We ran PBEsol on AlBN$_{2}$ in P3m1 (remark: doubtful: it includes the strain energy of another functional's geometry) and found that its formation energy is -1.07 eV/atom.

When Na$_{3}$WN$_{3}$ in Cc is calculated with PBE, the formation energy is -0.47 eV/atom. As measured, it has a formation enthalpy of -358.7 kJ/mol (high-temperature calorimetry).

When NaCu4S4 in P-3m1 is calculated with WC (remark: doubtful: it includes the strain energy of another functional's geometry), the formation energy is -0.40 eV/atom.

We ran r2SCAN on a sheet of ordered Sn$_{0.5}$Ge$_{0.5}$STe (remark: doubtful: it includes the strain energy of another functional's geometry) and found that its formation energy is -0.14 eV/atom.